{"compound": "rock-salt VC", "space_group": "Fm-3m", "method": "GFN1-xTB (tight binding)", "isotropic aggregate VP [km s⁻¹]": 7.859, "shear sound speed (polycrystalline) [km s⁻¹]": 4.398, "θD^el [K]": 707.1}
{"compound": "Cs2SnBr6", "space_group": "Fm-3m", "system": "on the lattice of Cs2SnI6", "method": "PET-MAD-S 1.6 (machine-learned potential)", "isotropic aggregate VP [km s⁻¹]": 1.444, "shear sound speed (polycrystalline) [km s⁻¹]": 0.972, "θD^el [K]": 88.90}
{"compound": "Rb2TaNbO6", "space_group": "Fm-3m", "method": "PET-OMAD-S (machine-learned potential)", "isotropic aggregate VP [km s⁻¹]": 7.081, "shear sound speed (polycrystalline) [km s⁻¹]": 4.124, "θD^el [K]": 578.6}
{"compound": "antiperovskite Sc3BPb", "method": "MACE-MPA-0 (machine-learned potential)", "isotropic aggregate VP [km s⁻¹]": 4.954, "shear sound speed (polycrystalline) [km s⁻¹]": 3.151, "θD^el [K]": 376.3}
{"compound": "cubic dimagnesium germanide", "expt.": "Debye temperature = 363 K (300 K)", "method": "DFT (LDA)", "isotropic aggregate VP [km s⁻¹]": 6.054, "shear sound speed (polycrystalline) [km s⁻¹]": 3.803, "θD^el [K]": 454.0}
{"compound": "SrCaHf2O6", "space_group": "Fm-3m", "method": "MACE-MPA-0 (machine-learned potential)", "isotropic aggregate VP [km s⁻¹]": 6.523, "shear sound speed (polycrystalline) [km s⁻¹]": 3.700, "θD^el [K]": 508.2}
{"compound": "cesium hexachlorotellurate(IV)", "space_group": "Fm-3m", "method": "MACE-MPA-0 (machine-learned potential)", "isotropic aggregate VP [km s⁻¹]": 2.226, "shear sound speed (polycrystalline) [km s⁻¹]": 1.314, "θD^el [K]": 131.3}
{"compound": "bcc wolfram", "expt.": "longitudinal speed of sound = 5410 m/s (polycrystal, drawn), transverse speed of sound = 2890 m/s (298 K, annealed), Debye temperature = 383 K (calorimetric, low-temperature limit)", "method": "CHGNet 0.3.0 (machine-learned potential)", "isotropic aggregate VP [km s⁻¹]": 4.214, "shear sound speed (polycrystalline) [km s⁻¹]": 1.684, "θD^el [K]": 224.6}
{"compound": "Al4PAs2Sb", "space_group": "Cm", "method": "DFT-PBEsol", "isotropic aggregate VP [km s⁻¹]": 5.761, "shear sound speed (polycrystalline) [km s⁻¹]": 3.226, "θD^el [K]": 371.9}
{"compound": "PtMn3", "space_group": "Pm-3m", "method": "MACE-MPA-0 (machine-learned potential)", "remark": "not the ground state", "isotropic aggregate VP [km s⁻¹]": 4.647, "shear sound speed (polycrystalline) [km s⁻¹]": 2.686, "θD^el [K]": 373.1}
{"compound": "Cd3HgS4", "space_group": "P-43m", "system": "at the lattice parameters of Cd3HgSe4", "method": "PET-OMAD-S (machine-learned potential)", "isotropic aggregate VP [km s⁻¹]": 3.418, "shear sound speed (polycrystalline) [km s⁻¹]": 1.962, "θD^el [K]": 213.0}
{"compound": "InAl5As6", "space_group": "Pmm2", "method": "DFT-r2SCAN", "isotropic aggregate VP [km s⁻¹]": 5.610, "shear sound speed (polycrystalline) [km s⁻¹]": 3.203, "θD^el [K]": 368.9}
{"compound": "B2 HfCo", "space_group": "Pm-3m", "method": "PET-OMat-S (machine-learned potential)", "isotropic aggregate VP [km s⁻¹]": 4.236, "shear sound speed (polycrystalline) [km s⁻¹]": 2.211, "θD^el [K]": 293.8}
{"compound": "B1 lanthanum monoantimonide", "expt.": "Debye temperature = 190 K (NaCl type, single crystal)", "method": "r²SCAN+D4", "isotropic aggregate VP [km s⁻¹]": 4.038, "shear sound speed (polycrystalline) [km s⁻¹]": 2.322, "θD^el [K]": 234.8}
{"compound": "CuAl3", "space_group": "P4/mmm", "method": "DFT-r2SCAN", "isotropic aggregate VP [km s⁻¹]": 6.747, "shear sound speed (polycrystalline) [km s⁻¹]": 3.846, "θD^el [K]": 520.6}
{"compound": "face-centered cubic gold", "expt.": "longitudinal speed of sound = 3.24 km/s (polycrystal, 295 K), transverse speed of sound = 1.2 km/s (293 K, hard-drawn), Debye temperature = 165 K (compiled low-temperature limit)", "method": "SevenNet-0 (machine-learned potential)", "isotropic aggregate VP [km s⁻¹]": 2.840, "shear sound speed (polycrystalline) [km s⁻¹]": 0.665, "θD^el [K]": 86.06}
{"compound": "Pt7Li", "space_group": "Fm-3m", "system": "at the lattice parameters of Pt7Cu", "method": "GFN1-xTB (tight binding)", "isotropic aggregate VP [km s⁻¹]": 3.008, "shear sound speed (polycrystalline) [km s⁻¹]": 0.991, "θD^el [K]": 131.1}
{"compound": "Ge4Se3S", "space_group": "Pm-3m", "method": "DFT-PBE", "isotropic aggregate VP [km s⁻¹]": 4.772, "shear sound speed (polycrystalline) [km s⁻¹]": 2.942, "θD^el [K]": 344.4}
{"compound": "NaCl-type gallium monoarsenide", "expt.": "GaAs (F-43m): transverse speed of sound = 3.35 km/s (300 K); GaAs (cubic, F-43m): longitudinal speed of sound = 5.2 km/s; GaAs (phase not stated): Debye temperature = 345 K (listed as high-temperature value)", "method": "DFT-PBE", "isotropic aggregate VP [km s⁻¹]": 4.086, "shear sound speed (polycrystalline) [km s⁻¹]": 1.873, "θD^el [K]": 232.8}
{"compound": "ScNiBi", "space_group": "F-43m", "system": "at the lattice parameters of YNiBi", "method": "MACE-MPA-0 (machine-learned potential)", "isotropic aggregate VP [km s⁻¹]": 3.804, "shear sound speed (polycrystalline) [km s⁻¹]": 2.275, "θD^el [K]": 263.9}
{"compound": "metacinnabar (mercury(II) sulfide)", "expt.": "HgS (cinnabar, P3121): longitudinal speed of sound = 2.4 km/s, transverse speed of sound = 1.27 km/s; HgS (phase not stated): Debye temperature = 152 K (calorimetric, extrapolated to 0 K)", "method": "PET-OMat-S (machine-learned potential)", "isotropic aggregate VP [km s⁻¹]": 3.127, "shear sound speed (polycrystalline) [km s⁻¹]": 1.554, "θD^el [K]": 173.1}
{"compound": "In7P6As", "space_group": "Cm", "method": "DFT-PBEsol", "isotropic aggregate VP [km s⁻¹]": 4.673, "shear sound speed (polycrystalline) [km s⁻¹]": 2.533, "θD^el [K]": 284.9}
{"compound": "L12 TiPt3", "system": "at the lattice parameters of TiAl3", "method": "EAM (force field)", "isotropic aggregate VP [km s⁻¹]": 2.604, "shear sound speed (polycrystalline) [km s⁻¹]": 0.499, "θD^el [K]": 66.06}
{"compound": "γ′-NbCo3", "method": "MACE-MPA-0 (machine-learned potential)", "isotropic aggregate VP [km s⁻¹]": 6.411, "shear sound speed (polycrystalline) [km s⁻¹]": 3.414, "θD^el [K]": 493.8}